DFT results

| formula | space group | system | theory | remark | result | expt. |
|---|---|---|---|---|---|---|
| Ba2HfTiSe6 | P-3m1 | - | r2SCAN+rVV10 | - | computed band gap 0.00 eV | - |
| MgHgZn3S5 | R3m | - | PET-MAD-S 1.6 (machine-learned potential) | - | volume 21.4 Å³ per atom | - |
| sodium gallate | R-3m | - | DFT-PBEsol | - | volume 10.3 Å³ per atom | NaGaO2 (Pna21): volume = 13.12 Å³/atom (diffraction) |
| Ge3Si3N8 | C2 | -1% uniaxial strain along [100] | GLLB-SC | doubtful | hole mass (harmonic mean over directions) 1.439 m_e | - |
| Ni2GaBi | Pmc2_1 | under uniaxial strain of -1.2% in the [001] direction | DFT (LDA) | - | volume 15.5 Å³ per atom | - |
| alpha-quartz silica | P3_221 | +2% equibiaxial strain in (0001), other strain components zero | DFT-PBEsol | - | lowest optical phonon at the zone centre (negative if imaginary) 106.5 cm⁻¹ | - |
| lead metastannate | P4mm | constrained to the PbTiO3 lattice | DFT-PBEsol | - | computed band gap 1.92 eV | unstrained PbSnO3 (Fd-3m): band gap = 2.8 eV (powder, UV-vis diffuse reflectance) |
| LaSbFe2O6 | R3 | - | DFT-PBEsol | - | magnetic moment 0.60 μB per atom | - |
| InSbSe2Te | R3m | - | PBE+D3(BJ) | - | elastic constant C44 9.42 GPa | - |
| PtAgCuAl | Pmmm | [010] axis strained by +1%, remaining dimensions unchanged | DFT (r2SCAN) | - | computed band gap 0.00 eV | - |
| HfV2MoN4 | P2/m | (001) plane strained biaxially by -2.4% | DFT-PBE | - | lattice constant a 4.843 Å; lattice constant b 2.817 Å; lattice constant c 5.621 Å; density 9.361 g/cm³; mean distance to the nearest neighbour 2.119 Å; shortest distance from V to its first shell of neighbours 2.109 Å | - |
| Ag3In3Sn2 | Pmm2 | under 1 GPa pressure | DFT-PBE | - | density of states within about 0.2 eV of the Fermi level 0.369 states/eV per atom | - |
| GaAl2Sb2As | Imm2 | - | DFT-PBE | - | volume 27.9 Å³ per atom | - |
| CdTaSb2 | P3m1 | - | RPBE | - | density of states within about 0.2 eV of the Fermi level 0.885 states/eV per atom; mean Fermi velocity 1.632 10⁵ m/s | - |
| BiSbS3 | - | sheet | DFT-PBE | - | computed band gap 0.82 eV | - |
| MgZnO2 | Pmc2_1 | - | DFT (r2SCAN) | - | volume 11.8 Å³ per atom | - |
| MnNBr | P-6m2 | - | DFT (LDA) | not the ground state | largest spin moment on one atom 4.116 μB | - |
| TaNb4N5 | P-6m2 | - | DFT-PBEsol | - | volume 10.6 Å³ per atom | - |
| BiNbSe4 | Cmmm | - | rSCAN | doubtful | density of states within about 0.2 eV of the Fermi level 0.220 states/eV per atom | - |
| Pb3HfTi2O9 | Cmmm | under 2 GPa pressure | optB88-vdW | doubtful | hole mass (harmonic mean over directions) 0.474 m_e | - |
| Sr2Sn2VO6 | Cmce | - | PBE+U | - | formation energy -2.40 eV per atom | - |
| In3GaAlP5 | Imm2 | +1.8% shear, axes [100] and [010] | DFT-PBEsol | - | electron effective mass 0.10 electron masses | - |
| Al4AsSb3 | Cm | +1.5% biaxial strain in the (010) plane | GLLB-SC | - | hole mass (harmonic mean over directions) 0.224 m_e | - |
| barium titanate | Pm-3m | constrained to the PbTiO3 lattice | PBE+U | - | computed band gap 2.06 eV | unstrained BaTiO3 (Pm-3m): band gap = 3.41 eV (thermal gap from high-temperature equilibrium conductivity (above 600 C), conductivity minimum vs PO2) |